DFT results

AlGa2InO6 [R3] by MACE-MPA-0 (machine-learned potential) → bulk elastic modulus 184 GPa
BaO6PbS [F-43m] by DFT (PBE) (remark: doubtful: the average over energy may be far from the value at the Fermi level itself, and can even change the other way) → DOS within ~0.4 eV of EF 0.800 states/eV per atom
α-GeS, nanosheet, layer count 1 by PET-OMat-S (machine-learned potential) (remark: doubtful: it includes the strain energy of another functional's geometry) → formation energy per atom -0.24 eV/atom
S2Se2VW [P-6m2], neutral Se monovacancy, relative to the pure elements, supercell of 24 atoms by DFT-LDA (remark: doubtful: it includes the strain energy of another functional's geometry) → energy of formation 2.98 eV
BaClP [Cc] by DFT (PBEsol) (remark: doubtful) → direction-averaged optical dielectric constant 7.258, directionally averaged long-wavelength refractive index 2.694
GeO2, (001) film, about 7 Å thick by HSE06@PBE → IP 8.44 eV
chalcopyrite As2SnZn (110) surface [I-42d], 8.3 Å thin film by r2SCAN meta-GGA → CBM depth below vacuum 4.41 eV
Cl2CsI (11-20) surface [R-3m], 12.0 Å thin film by DFT-LDA → IP 5.92 eV
NaSbTe2 [P3m1] by HSE06@PBE → calculated minimum direct band gap 0.682 eV; vs lab value: NaSbTe2 (alloy, Fm-3m): band gap = 0.47 eV
AlGa2O6Sc [R3], Sn atom occupying a Ga lattice site (site 2 of 2), 1-in-8 replacement by vdW-DF-cx (remark: doubtful) → cell spin magnetic moment 0.481 Bohr magnetons, maximum spin magnetic moment on a single atom 0.150 Bohr magnetons
HfN2Ti [P4/mmm] by PET-OMat-S (machine-learned potential) → atomic volume 10.8 Å³/atom
PW [I41md], S atom occupying a P lattice site, 1-in-18 replacement by DFT (PBEsol) → cell parameter a 3.208 angstrom, unit cell dimension c 11.12 angstrom, avg. dopant–NN distance (6 neighbors) 2.453 angstrom, volumetric strain based on volume per atom -0.031 %
GeSiO4 [P21212], (010) surface, 9.4 Å film by rigid-ion Morse (force field) → specific surface energy 1.94 J m⁻²
YSc2In2N5 [Imm2] by r2SCAN meta-GGA → cell parameter a 3.285 angstrom, unit-cell edge length b 4.681 angstrom, unit cell dimension c 16.34 angstrom, density ρ 6.323 g/cm³, mean NN distance 2.286 angstrom, shortest interatomic contact 2.262 angstrom
B3GaIn2N6 [P-6] by rev-vdW-DF2 → density ρ 4.322 g/cm³, mean NN distance 1.605 angstrom, cell parameter a 5.128 angstrom, unit cell dimension c 7.015 angstrom, average distance d_avg from B to the 3 nearest atoms 1.501 angstrom, average distance d_avg from Ga to the 3 nearest atoms 1.779 angstrom
Ga5P4Sb [Imm2], (100) surface, 8.0 Å film by DFT (PBE) → calculated minimum direct band gap 1.170 eV
InSe [R3m], nanosheet, layer count 1 by HSE06+D3(BJ) → IP 6.51 eV
Ge8SSe7 [Pm], Br atom occupying a Se lattice site (site 5 of 5), 7.14% Br doping by rev-vdW-DF2 → calculated widest gap in the density of states around EF 0.583 eV, calculated electronic gap between occupied and empty levels 0.000 eV
Bi2GeTe4 [R3m] by vdW-DF-C09 → calculated energy gap 0.31 eV; vs lab value: Bi2GeTe4 (R-3m): band gap = 0.2 eV
Sb4Se3Te3, As substituting for Se (6-fold site) in a sheet, 1 in 6 by r2SCAN meta-GGA → WF 5.29 eV
SbSI [Pnma], neutral I-on-S antisite, 24-atom cell, from the pure elements by r2SCAN+rVV10 (remark: doubtful: it includes the strain energy of another functional's geometry) → energy of formation 1.52 eV
HfIn3MgO12Sc3 [C2] by MACE-MPA-0+D3(BJ) (machine-learned potential) → θD from elastic constants 320.5 K
AsF6Rb (11-20) surface [R-3], 11.4 Å thin film by DFT (PBEsol) → IP 9.39 eV
IrSi2Ti [P21/m] by WC → DOS within ~0.2 eV of EF 0.537 states/eV per atom
CdO4Zn3 [Cm], neutral O monovacancy (site 5 of 8), relative to the pure elements, supercell of 32 atoms by MACE-MPA-0 (machine-learned potential) → energy of formation 4.21 eV
MgTe3Zn2 [Imm2], In atom occupying a Zn lattice site, 1-in-10 replacement by r2SCAN meta-GGA → calculated widest gap in the density of states around EF 1.668 eV, calculated electronic gap between occupied and empty levels 0.000 eV
GaInN4Y2 (11-20) surface [R-3m], 5.0 Å thin film by HSEsol → CBM depth below vacuum 3.05 eV
Ni2GaBi [Pmn21], (100) surface, 4.0 Å film by DFT (PBE) (remark: doubtful: the k-mesh, or the interpolation on it, may be too coarse) → DOS within ~0.2 eV of EF 0.766 states/eV per atom
Cu2IN2Sc [P-6m2], neutral N monovacancy, relative to the pure elements, supercell of 24 atoms by r2SCAN meta-GGA (remark: doubtful) → energy of formation -0.89 eV
HfN2Ti2Zr [Cmmm] by optB88-vdW (remark: doubtful: it includes the strain energy of another functional's geometry) → formation energy per atom -1.43 eV/atom
O3Pr2 [P-3m1] by r2SCAN meta-GGA → formation energy per atom -3.79 eV/atom; vs lab value: formation enthalpy = -1820 kJ/mol (A-type (hexagonal), 298.15 K)
BiPPd2Sr (110) surface [I4mm], 8.9 Å thin film by DFT (PBEsol) → calculated energy gap 0.00 eV